First-principles data

AuCoMn₂P₂ in Pmn2₁, #31 / r2SCAN+rVV10 / magnetization M 1.33 μB per atom
hexagonal diamond Si in P6₃/mmc, #194, +2.4% [0001] uniaxial strain, lateral dimensions fixed / GFN1-xTB (tight binding) / calculated band gap 0.48 eV [experiment: unstrained Si (4-layer polytype, P63/mmc): band gap 1.2 eV (optical transmission)]
SnCr₃O₈ in C2/m, #12, pressurized to 9 GPa / MACE-MPA-0 (machine-learned potential) / cell volume per atom 10.2 Å^3/atom
TiSiO₄ in F-43m, #216, initially I-4 / rigid-ion Morse (force field) / cell volume per atom 20.0 Å^3/atom
CrMo₇N₈ in Pmm2, #25, biaxial ε_∥ = +2.4%, (001) plane / LDA / N(E) within ~0.4 eV of E_F 0.494 states/eV per atom
GaInP₂ in P3m1, #156, -3% strain applied along the [1-100] axis / PBE / lattice parameter along the a axis 3.973 angstrom / c lattice constant 20.02 angstrom / calculated density 4.401 g/cm3 / mean nearest-neighbour distance 2.438 angstrom / minimum distance from Ga to its nearest neighbors 2.374 angstrom / longest center-to-vertex distance in the Ga coordination polyhedron 2.448 angstrom
Co₂Ru₂WTa in Imm2, #44 / WC / magnetization M 0.11 μB per atom
CdAlS2Cl in P2/m, at 1.5 GPa / r2SCAN+D3(BJ) / electron effective mass m* 0.30 m₀